First-principles data

compound, space group, case, theory, remark, result, experiment
Se1 Te1, "P3_221, #154", "P substituting for Se, biaxial ε∥ = +1.6% on (0001), doping level 1/12", PET-OMAD-S+D3(BJ) (machine-learned potential), doubtful: it relaxed to a cell whose proportions differ from the given one's by over 8%, substitution energy E_sub 0.25 eV, -
Ti3C2Ge MAX phase, -, "As substituting for Ge, 1 out of 8", PBEsol, -, "near-Fermi-level density of states (DOS, window half-width ≈ 0.4 eV) 0.319 states/eV per atom", -
Al1 O4 Sc1 Zn1(11-20) slab, "R3m, #160", film 4.9 angstroms in thickness, PBEsol, -, ionization energy 5.89 eV, -
N3 Na3 W1, "Cc, #9", -, PBE, -, "lattice parameter along the a axis 13.84 Å; cell length b 11.12 Å; c-axis lattice parameter 6.431 Å; ∠(a, c) of the conventional cell 117.1 °", "a = 13.81, b = 10.983, c = 6.395 Å (diffraction, on the paper's own axes)"
Co3 Ge2 Hf2 Si1 Ti1, "Pm, #6", -, RPBE, doubtful, maximum spin magnetic moment on a single atom 0.277 μ_B, -
La3AlO6, Cmc21, -, PBEsol, -, CBM effective mass 0.99 m0, -
Pd1 Ru1 Si4(11-20) slab, "R-3m, #166", film 4.0 angstroms in thickness, PBE, -, E_surf 1.04 J m-2, -
A-type Sc2O3(0001) slab, -, film 11.1 angstroms in thickness, PBE, -, CBM depth below vacuum 3.17 eV, -
Fe3 Sn1, "Fm-3m, #225", "neutral Fe vacancy (next to 4 Fe and 4 Sn), supercell of 32 atoms, under tin-rich conditions", PBEsol, -, E_f 0.15 eV, -
Mg1 Pb1 S1 Se1(11-20) slab, "R3m, #160", film 8.1 angstroms in thickness, PBE, -, computed E_gap 1.93 eV, -
ordered Sc0.6Al0.4N, "I4/mmm, #139", -, PBEsol, -, computed E_gap 0.17 eV, -
La1 N3 O6, "R3m, #160", "Ba substituting for La, 1 out of 5", PBEsol, doubtful, substitution energy E_sub 2.44 eV, -
PdNi, R-3m, "(10-10) surface, 4.6 Å film", PBEsol, -, WF 5.03 eV, -
Cl6 Cr1 Ti1, "R3, #146", "atomically thin sheet, thickness of 2 layers", rev-vdW-DF2, -, cleaving energy 0.21 J m-2, -
defect chalcopyrite CdGa2Se4, -, biaxially strained by +3% in the (001) plane, PBEsol, -, lattice parameter along the a axis 5.897 Å; c-axis lattice parameter 10.40 Å, "unstrained CdGa2Se4 (defect chalcopyrite, I-4): a = 5.743, c = 10.73 Å (298 K)"
2H-MoTe2, "P6_3/mmc, #194", "atomically thin sheet, thickness of 3 layers", LDA (VWN), doubtful, reciprocal of the direction-averaged inverse hole effective mass 1.932 m0, -